Calculated properties

Calculations on HfCrN2 (P-6m2) (on the lattice of HfWN2) with PBE (remark: doubtful) yield a calculated energy gap of 0.00 eV. With rev-vdW-DF2, we obtain for TiW2S3Se3 (P3m1) an average DOS within approximately ±0.2 eV of the Fermi level of 0.352 states/eV per atom. With r²SCAN, we obtain for ordered Hf0.5Ti0.5S2 (I-4m2) (+1% biaxial strain parallel to (100)) a volume of 22.2 Å³ per atom. Calculations on half-Heusler NbFeBi (F-43m) with HSE06 yield a calculated Eg^dir of 2.106 eV. Measurements on unstrained ZrN (Fm-3m) find a volume of 11.99 Å³/atom (diffraction). Calculations on ZrN (P63/mmc) (+3% biaxial strain in the (0001) plane) with LDA yield a volume of 12.1 Å³ per atom. With SevenNet-l3i5 (machine-learned potential), we obtain for GaAlNAs (P3m1) (-2% biaxial strain parallel to (0001)) an elastic strain energy of 4.150 meV/atom and an average in-plane normal stress (+ tensile, − compressive) of -1.908 GPa. Calculations on Hf2N2S (P6_3/mmc) with PBEsol yield a CBM effective mass of 0.44 m₀. With r²SCAN, we obtain for AlW3Mo4 (P2) (+3.6% shear strain between [010] and [100]) an average DOS within approximately ±0.2 eV of the Fermi level of 0.515 states/eV per atom, an elastic strain energy of 7.074 meV/atom and a shearing stress of 4.017 GPa. With LDA, we obtain for L12 CuNi3 (P = 8 GPa) a mean carrier speed at the Fermi energy of 2.586 10⁵ m/s and a maximum site-projected spin moment of 0.433 μB. With PET-OMAD-S (machine-learned potential), we obtain for Sr3Ru2O5Br2 (I4/mmm) (+1.5% biaxial strain in the (001) plane) a volume of 16.7 Å³ per atom. With PBE+D3, we obtain for BaGeO2S (P4/mmm) (remark: doubtful) an average DOS within approximately ±0.2 eV of the Fermi level of 0.306 states/eV per atom. In the lab, Fe3Ge (Pm-3m) shows an ordered moment of 2.2 μB (for Fe, by magnetisation measurements). Calculations on Fe3Ge (Pm-3m) with LDA yield an average DOS within approximately ±0.2 eV of the Fermi level of 0.736 states/eV per atom, a mean carrier speed at the Fermi energy of 2.618 10⁵ m/s, a spin polarization near the Fermi level of -65.85 % and a maximum site-projected spin moment of 2.186 μB.